In experiments on AlN (F-43m), the highest zone-centre phonon is 646 cm⁻¹ (film, infrared spectroscopic ellipsometry). MEAM (force field) gives wurtzite AlN [P63mc, No. 186] (-1% strain applied along the [0001] axis) (remark: without LO-TO splitting) a highest phonon wavenumber at q = 0 (without LO–TO splitting) of 801 cm-1.
DFT-LDA gives monoclinic Pt2SnTaTe8 [P2/m, No. 10] a density of states within about 0.4 eV of the Fermi energy of 0.576 states/eV per atom.
r2SCAN meta-GGA predicts that rhombohedral VTiCN [R3m, No. 160] has a ρ of 5.579 g cm⁻³, an avg. NN distance rNN of 2.085 Å, an a-axis lattice constant of 2.967 Å, a length of lattice vector c of 14.62 Å and a mean V-site bond distance (CN = 6) of 2.086 Å.
PET-OMat-S (machine-learned potential) predicts that hexagonal InAg2 [P63/mmc, No. 194] has an average volume per atom of 19.8 Å^3/atom.
PW91 predicts that cubic Si4GeC3 [P-43m, No. 215] (+1% strain applied along the [111] axis) has an elastic strain energy of 1.245 meV per atom and an axial stress under uniaxial loading (tensile positive) of 3.079 GPa.
DFT (PBEsol) gives PtIrGeSi [Pmn21] (+1% uniaxial strain along [010]) an average volume per atom of 15.1 Å^3/atom.
r2SCAN meta-GGA gives Ti3Nb2Al11 [P4mm] (remark: doubtful: it includes the strain energy of another functional's geometry) an E_form of -0.45 eV/atom.
In the lab, Pt (Fm-3m) shows a bulk modulus of 278.3 GPa (300 K). WC gives face-centered cubic Pt a bulk modulus of 288 GPa.
RPBE gives rhombohedral HfZrGeN [R3m, No. 160] (with the lattice vectors of ZrHfSiN) a computed energy gap of 0.00 eV.
PBE+D3(BJ) predicts that tetragonal WS3 [P4/nmm, No. 129] has an E_form of -0.11 eV/atom.
DFT (PBEsol) gives Bi2RuFeO6 [R3] (+1% biaxial strain in the (0001) plane) a largest local magnetic moment (spin contribution) of 3.604 Bohr magnetons, an elastic strain energy of 1.712 meV per atom and an avg. in-plane stress (+ = tension) of 2.440 GPa.
PBE+U predicts that trigonal Nb2V2Mg2O9 [P-3c1, No. 165] has a largest local magnetic moment (spin contribution) of 2.590 Bohr magnetons.